Al3 Pt1 Y4 in No. 25
functional: HSE06
calculated band gap: 0.00 eV

Ag2 Hf5 Ta1 in No. 115, -1.2% uniaxial strain along [001]
functional: PBEsol
volume: 19.3 Å³ per atom

Pb7 Se8 Sn1 in No. 225, -1% biaxial strain in the (001) plane
functional: HSE06
calculated smallest direct gap: 0.268 eV
energy relative to the unstrained cell: 2.662 meV/atom
mean in-plane stress, positive in tension: -1.474 GPa

Bi2 Ni1 Zr6 in No. 189
functional: PET-OMat-S (machine-learned potential)
energy of formation: -0.36 eV per atom

LaSF in P4/nmm, +0.5% biaxial strain in the (001) plane
functional: mBJ
mean electron mass: 0.88 electron masses

Al1 C1 Fe1 Sc2 in No. 123, at 12 GPa
functional: MVS
density of states within about 0.2 eV of the Fermi level: 0.452 states/eV per atom

Ca2 F2 Te1 in No. 164, -1.5% biaxial strain in the (11-20) plane, other dimensions held
functional: r²SCAN+SOC
mean electron mass: 0.56 electron masses

As4 B2 In3 Sb1 in No. 44, -2.4% uniaxial strain along [100]
functional: r²SCAN
longest distance from In to its first shell of neighbours: 2.793 Å
mean transverse strain: 0.725 %

Ba1 Ca2 Cd1 In1 Zn2 in No. 160
functional: r²SCAN
calculated band gap: 0.00 eV

stannite Cu2HgSnS4, -1% biaxial strain in the (001) plane
functional: r²SCAN-L
calculated band gap: 0.00 eV
experimental value: unstrained Cu2HgSnS4 (I-42m): band gap = 0.9 eV (powder, diffuse reflectance)

Ag1 S2 Sm1 in No. 166
functional: PBEsol
volume: 20.5 Å³ per atom

SiH2Br2 in C2/c, at 4 GPa
functional: HSE06+D3
calculated smallest direct gap: 5.901 eV